zirconium titanate in Pmn2₁, no. 31 by PBEsol -> V/N 18.8 Å³/atom
Zn₄CoO₅ in Immm, no. 71 by PBE (remark: doubtful) -> average DOS within approximately ±0.4 eV of the Fermi level 0.318 states/eV per atom, spin polarization P close to the Fermi level -86.43 %
TaTiSi₂(100) surface in Immm, no. 71, t_film = 8.9 Å by PBE (remark: doubtful) -> average DOS within approximately ±0.2 eV of the Fermi level 0.722 states/eV per atom
silver(I) chloride(101̄0) surface in P6₃mc, no. 186, t_film = 14.5 Å by RPBE+D3 -> ionization energy 6.31 eV; vs observed: AgCl (Fm-3m): ionisation energy 7.55 eV (UPS)
palladium, (001) thin film, slab thickness of about 10 Å by PBE -> a 2.786 angstrom, nearest-neighbor distance averaged over all atoms 2.768 angstrom, thickness excluding van der Waals radii 7.798 angstrom
SnTiS₄ in C2/m, no. 12 by PBE+D3(BJ) (remark: without LO-TO splitting) -> highest Γ-point phonon frequency 352 cm⁻¹
SnHfO₄(010) surface in Cmmm, no. 65, t_film = 10.4 Å by PET-OMat-S (machine-learned potential) -> surface energy per unit area 1.24 J/m^2
stishovite (silicon dioxide), (100) surface plane, t_film = 8.5 Å by HSE06@PBE -> theoretical band gap Eg 6.51 eV; vs observed: bulk SiO2 (P42/mnm): optical gap 8.75 eV (single crystal, 290 K, optical absorption threshold)
Zn₃Cd₂S₃Se₂(112̄0) surface in R3m, no. 160, t_film = 3.9 Å by LDA -> surface energy per unit area 0.40 J/m^2
CoPtNi in Imm2, (100) surface, 4.0 Å film by EAM (force field) -> surface energy per unit area 2.68 J/m^2
Ge₃Si₅ in Pm, no. 6, neutral missing germanium atom (VGe) (site 1 of 3), 32-atom host supercell by PBE -> avg. 1NN radial relaxation around the defect (+ outward, − inward) -0.270 angstrom, largest displacement of a host atom 0.347 angstrom
CdMg₃O₄ in Pm3̄m, no. 221 by CHGNet 0.3.0 (machine-learned potential) -> bulk modulus B0 133 GPa
Co5O8 in F-43m, Cu substituting for Co (4-fold site), 1 in 10 by LDA (remark: doubtful) -> average DOS within approximately ±0.4 eV of the Fermi level 0.767 states/eV per atom, spin polarization P close to the Fermi level -45.47 %
ZnHgSeTe in R3m, (11-20) surface, 4.3 Å film by PBEsol -> E_vac − E_CBM 3.63 eV
chalcopyrite CaGeN₂ by PBE+D3(BJ) -> V/N 13.2 Å³/atom
ZnO in P42/mnm, (100) surface, 5.5 Å film by HSE06@PBE -> theoretical band gap Eg 3.27 eV; vs observed: bulk ZnO (hexagonal): band gap 3.2 eV (300 K, direct)